First-principles data

Within DFT-PBEsol, Mg2O5Zn3 (I-4m2) is found to have a mean electronic dielectric constant ε∞ of 4.114, a Tr(κL)/3 at 300 K of 27.33 W m⁻¹ K⁻¹, a lattice thermal conductivity perpendicular to the c axis at 300 K of 31.73 W m⁻¹ K⁻¹, a direction-averaged lattice contribution to the thermal conductivity at 300 K with every element isotopically pure of 29.27 W m⁻¹ K⁻¹ and a long-wavelength index of refraction (isotropic average) of 2.028.

CuInSSe (I212121) (-2.25% [001] uniaxial strain) was studied in B3PW91, where its theoretical energy band gap equals 1.3 eV. As measured, unstrained CuInSSe (I-42d) has a band gap of 1.25 eV (powder, diffuse reflectance).

Within DFT-HSE06, Cu3Sb (I4/mmm) is found to have a theoretical energy band gap of 0.0 eV.

Within SCAN, C6Hf2MoTa3 (P-3m1) (remark: doubtful: it includes the strain energy of another functional's geometry) is found to have an E_form of -0.7 eV atom⁻¹.

Within PET-MAD-S 1.6 (machine-learned potential), AlC4Nb6Ru (P-6m2) is found to have an E_form of -0.6 eV atom⁻¹.

Within DFT-PBEsol, SrCaN2H (P-1) is found to have an E_form of -0.7 eV atom⁻¹.

Within PBE0, Cu2NiSiO4 (P2/m) (-0.8% uniaxial strain along [001]) is found to have a theoretical energy band gap of 3.8 eV.

Within SevenNet-l3i5 (machine-learned potential), HfCuGe (P4/nmm) is found to have a volume per atom of 16 Å³ per atom.

Within PET-OMat-S (machine-learned potential), AuGe2La (R-3m) is found to have a bulk modulus B0 of 79 GPa.

AgGa2Zn5 (I4/mmm) was studied in DFT (LDA) (remark: doubtful), where its mean density of states in a window of roughly ±0.2 eV centred on EF equals 0.284 states/eV per atom.

Al5As4Sb (I-4) was studied in r2SCAN0, where its theoretical minimum direct band gap equals 3.244 eV.

Rb4SSe (P4/mmm) (ε_biax = -1% in the (001) plane) was studied in HSE03+SOC, where its volume per atom equals 41 Å³ per atom.

Ag2GeHgTe4 (I-42m) (ε_biax = +1.5% in the (100) plane) was studied in PBEsol+D3(BJ), where its volume per atom equals 30 Å³ per atom.

Within DFT-r2SCAN, C2N2TaTi3 (P4/mmm) is found to have an E_form of -1.4 eV atom⁻¹.

Within DFT-r2SCAN, ClO3ScSr2 (P4/nmm) (-1.5% [110] uniaxial strain) is found to have a lattice constant a of 4.054 Å, a c lattice constant of 14.20 Å, a calculated density of 4.322 g/cc, a mean NN distance of 2.290 Å, a shortest Cl–neighbor distance in the first coordination shell of 3.002 Å and a longest center-to-vertex distance in the Cl coordination polyhedron of 3.596 Å. In experiments on unstrained ClO3ScSr2 (P4/nmm), a = 4.081, c = 14.111 Å (single crystal, X-ray diffraction).

A-type Gd2O3 (under biaxial strain of -3.6% in the (10-10) plane, other dimensions fixed) was studied in rigid-ion Morse (force field), where its energy relative to the unstrained structure equals 26.78 meV atom⁻¹ and its avg. in-plane stress (+ = tension) equals -8.748 GPa.

Within HSE06+D3, 3R-MoSe2 (R3m) (+1% uniaxial strain along [1-100]) is found to have a c lattice constant of 19.57 Å, a calculated density of 6.945 g/cc, a mean NN distance of 2.506 Å, a shortest Mo–neighbor distance in the first coordination shell of 2.505 Å, a longest center-to-vertex distance in the Mo coordination polyhedron of 2.514 Å and a mean transverse strain ε_trans of -0.242 %. In the lab, unstrained MoSe2 (3-layer polytype, R3m) shows a = 3.292, c = 19.392 Å (powder). In the lab, unstrained MoSe2 (hexagonal, P63/mmc) shows a density of 6.9 g/cm³ (298 K).

Within DFT-r2SCAN, BrSbSr2 (P4/mmm) is found to have a volume per atom of 36 Å³ per atom.

Al4AsP3 (Amm2) (ε_biax = -4.5% in the (010) plane) was studied in DFT-r2SCAN, where its longest center-to-vertex distance in the Al coordination polyhedron equals 2.410 Å and its out-of-plane strain normal to (010) equals 3.224 %.

Within r2SCAN+SOC, MgTaCu4 (F-43m) is found to have a mean density of states in a window of roughly ±0.2 eV centred on EF of 0.631 states/eV per atom.

CGe3Si3Ta (Pmm2) was studied in DFT-r2SCAN, where its E_form equals 0.3 eV atom⁻¹.

SrMg4S5 (C2/m) was studied in DFT-r2SCAN, where its volume per atom equals 20 Å³ per atom.

Within DFT (LDA), Cl2F4HfRb2 (C2/m) is found to have an E_form of -3.1 eV atom⁻¹.

Within v2-sregTM, AgF5KORbTi (Imm2) (remark: doubtful) is found to have a hole effective mass (harmonic mean over directions) of 1.687 m0.